monoclinic In$_{5}$RbS$_{8}$ (C2/m) was studied in r²SCAN+rVV10, where its net magnetic moment equals 0.0 μB per atom.

Rb2KFeF5 (Imm2) was studied in r²SCAN+U, where its formation energy equals -2.8 eV per atom.

Within r²SCAN, monoclinic LaO$_{6}$SrTcV (Pc) is found to have a volume of 12 Å³ per atom.

cubic ILi (F-43m) was studied in HSE, where its formation energy equals -1.3 eV per atom. In experiments on ILi (cubic, Fm-3m), the formation enthalpy is -270.3 kJ/mol (298 K).

Na2Ga2SnS6 (Fdd2) was studied in r²SCAN+rVV10, where its formation energy equals -1.0 eV per atom.

hexagonal Ir$_{3}$Th$_{7}$ (P6$_{3}$mc) was studied in r²SCAN, where its density equals 13.19 g/cm³, its energy above competing phases equals -50 meV/atom, its cohesive energy equals 7.00 eV/atom and its states at Fermi level equals 1.06 per eV per atom.

orthorhombic CrK$_{3}$Mn$_{2}$P$_{3}$ (Pmmn) was studied in r²SCAN, where its largest atomic moment equals 3.86 μB, its magnetisation equals 0.00 T, its size of the spin polarisation at Fermi level equals 0.0 % and its lead of parallel spins over the best other order equals -375.2 meV per magnetic atom.

Within r²SCAN+rVV10, Ag2TcBr6 (R-3) is found to have a volume of 27 Å³ per atom.

Within r²SCAN+rVV10, orthorhombic I$_{2}$Sn (Pnma) is found to have a net magnetic moment of 0.0 μB per atom.

trigonal As$_{2}$EuMn$_{2}$ (P-3m1) was studied in r²SCAN, where its volume equals 22 Å³ per atom.

Within r²SCAN+rVV10, hexagonal CsNb$_{3}$Te$_{3}$ (P6$_{3}$/m) is found to have a volume of 31 Å³ per atom.

Within HSE, monoclinic HO$_{2}$Pd (P2$_{1}$) is found to have a formation energy of -0.5 eV per atom.

tetragonal AgGdTe$_{4}$Tl (P4/nmm) was studied in r²SCAN+rVV10, where its largest atomic moment equals 7.06 μB, its magnetisation equals 0.00 T, its size of the spin polarisation at Fermi level equals 0.0 % and its lead of parallel spins over the best other order equals -4 meV per magnetic atom.

Within r²SCAN+rVV10, rhombohedral BaF$_{6}$Pt (R-3) is found to have a formation energy of -2.7 eV per atom.

orthorhombic BNaO$_{8}$S$_{2}$ (P222) was studied in r²SCAN, where its density equals 2.62 g/cm³, its energy above competing phases equals 78 meV/atom and its cohesive energy equals 4.68 eV/atom.

Within HSE, defect chalcopyrite Al$_{2}$Se$_{4}$Zn is found to have a calculated least direct gap of 3.36 eV. When it is measured, the band gap is 3.52 eV (13 K, optical energy gap).

triclinic KMg$_{2}$(CO$_{3}$)$_{2}$(HCO$_{3}$)·2H$_{2}$O (P1) was studied in PBE0, where its volume equals 10 Å³ per atom.

rhombohedral Cs$_{3}$TaTe$_{4}$ (R3c) was studied in GGA-PBE, where its density equals 4.51 g/cm³ and its cohesive energy equals 3.33 eV/atom.

Within GGA-PBE, Sc3Ni4Si4 (Immm) is found to have a density of 5.07 g/cm³, an energy above competing phases of -4 meV/atom, a cohesive energy of 5.36 eV/atom and a states at Fermi level of 0.53 per eV per atom.

orthorhombic BBe$_{2}$N$_{4}$P (Pmn2$_{1}$) was studied in r²SCAN, where its volume equals 7 Å³ per atom.

Within r²SCAN, triclinic MgMnO$_{6}$V$_{2}$ (P1) is found to have a net magnetic moment of 0.7 μB per atom.

Within GGA-PBE, Hg2CuTi-type CoGaMn$_{2}$ is found to have a net magnetic moment of 0.5 μB per atom. In experiments on it, the saturation moment per atom is 0.525 μB (5 K, magnetometry).

monoclinic Ac$_{2}$MnMoO$_{6}$ (P2$_{1}$/c) was studied in r²SCAN, where its calculated least direct gap equals 0.44 eV.

Within r²SCAN+rVV10, KMnO2 (Cmcm) is found to have a volume of 16 Å³ per atom.